Benchmark for rock-salt CeN

Formation energy
- calculated, HSE06: -1.51 eV/atom
- calculated, rev-vdW-DF2: -1.619 eV/atom
- calculated, SCAN: -1.71 eV/atom
- calculated, PBE: -1.463 eV/atom
- calculated, LDA: -1.694 eV/atom
- calculated, the RPA on formation and cohesion (on PBE's orbitals): -1.65 eV/atom
- calculated, PBE0: -1.541 eV/atom
- calculated, PBE+D3: -1.541 eV/atom
- calculated, r²SCAN+D4: -1.762 eV/atom
- calculated, B3LYP: -1.574 eV/atom
- calculated, BLYP: -1.481 eV/atom
- calculated, r2SCAN: -1.7 eV/atom
- calculated, r²SCANh: -1.728 eV/atom
- calculated, PBEsol: -1.554 eV/atom
- expt.: -331 kJ/mol, or -1.715 eV/atom (formation enthalpy, 298 K)
- expt.: -326.6 kJ/mol, or -1.692 eV/atom (formation enthalpy, 298 K)

Density
- calculated, LDA: 8.39 g/cm³
- calculated, PBEsol: 8.24 g/cm³
- calculated, r2SCAN: 7.81 g/cm³
- calculated, PBE: 7.93 g/cm³
- calculated, r²SCAN+rVV10: 7.91 g/cm³
- expt.: 8.09 g/cm³ (cubic, theoretical density)

Cohesive energy
- calculated, PBE: 6.29 eV/atom
- calculated, r²SCAN+rVV10: 6.32 eV/atom
- calculated, r2SCAN: 6.08 eV/atom
- expt.: 293 kcal/mol, or 6.35 eV per atom (six-coordinate structure)

Lattice constant a
- calculated, vdW-DF3-opt2: 5.027 Å
- calculated, revTPSS: 5.027 Å
- calculated, SCAN: 5.056 Å
- calculated, PBE: 5.053 Å
- calculated, HSE06: 5.183 Å
- calculated, PBE0: 5.19 Å
- calculated, AM05: 4.99 Å
- calculated, PBEsol: 4.989 Å
- calculated, LDA: 4.96 Å
- calculated, BLYP: 5.147 Å
- calculated, r²SCAN+D4: 5.063 Å
- calculated, rVV10: 5.11 Å
- calculated, r2SCAN: 5.037 Å
- calculated, PBE+D3: 5.009 Å
- expt.: 5.01 Å (NaCl type)
- expt.: 5.011 Å (NaCl type)
- expt.: 5.021 Å (B1)

Band gap
- calculated, rVV10: 0.00 eV
- calculated, vdW-DF3-opt2: 0.00 eV
- calculated, vdW-DF2: 0.00 eV
- calculated, HSE06: 0.00 eV
- calculated, LDA: 0.00 eV
- calculated, r2SCAN: 0.00 eV
- calculated, PBEsol: 0.00 eV
- calculated, LDA (VWN)+SOC: 0.00 eV
- calculated, PBE+D3: 0.00 eV
- calculated, BEEF-vdW: 0.00 eV
- calculated, HSE06+D3: 0.00 eV
- calculated, PBE0: 0.00 eV
- calculated, r²SCAN+rVV10: 0.00 eV
- calculated, WC: 0.00 eV
- expt.: 0 eV (a metal, no gap)

Bulk modulus
- calculated, PBE: 142 GPa
- calculated, the RPA on the bulk modulus (on r²SCAN's orbitals): 173 GPa
- calculated, r2SCAN: 123 GPa
- calculated, LDA: 178 GPa
- expt.: 156 GPa (with its pressure derivative fixed at 4, at room temperature, by x-ray diffraction under pressure, on a powder)
- expt.: 135.2 GPa (powder, angle-dispersive synchrotron XRD in diamond anvil cell)

Volume
- calculated, revPBE: 16.39 Å³/atom
- calculated, SevenNet-l3i5 (machine-learned potential): 16.07 Å³/atom
- calculated, PBE: 16.13 Å³/atom
- calculated, B3LYP: 18.05 Å³/atom
- calculated, r2SCAN: 16.39 Å³/atom
- calculated, BLYP: 17.04 Å³/atom
- calculated, LDA: 15.25 Å³/atom
- calculated, SCAN: 16.16 Å³/atom
- calculated, PBE0: 17.47 Å³/atom
- calculated, RPBE: 16.5 Å³/atom
- calculated, revPBE+D3: 15.61 Å³/atom
- calculated, PET-OMat-S (machine-learned potential): 16.09 Å³/atom
- calculated, HSE06: 17.4 Å³/atom
- calculated, PBEsol: 15.52 Å³/atom
- expt.: 15.73 Å³/atom (diffraction)